DFT results

Formula, Symmetry, System, Method, "Calculated direct gap Eg,dir [eV]", experimental value
Sc₂BeP₂S, P6̄m2, -, PBE0, 2.691, -
NbTaAl₂S₈, C2, biaxially strained by -3% in the (001) plane, HSE06@PBE, 2.631, -
h-ScN, P63/mmc, -, RPBE, 1.229, "ScN (rock-salt, Fm-3m): smallest direct gap 2.1 eV"
Al₂GaN₃, P3m1, "+2% biaxial strain in (112̄0), no Poisson relaxation", HSE06@PBE, 3.906, "Al2GaN3 (alloy, P63mc): band gap 4.87 eV (film, optical transmittance and reflectance)"
InScO3, C2/m, at 2.5 GPa, HSEsol, 4.636, -
AsSbSTe₂, -, "sheet, under an in-plane biaxial strain of +1.5%", LAK, 1.006, -
vacancy-ordered double perovskite Rb2TiCl6, Fm-3m, -, PBE, 2.208, -
LaAgOS, P3m1, -, HSE06+D3(BJ), 1.103, -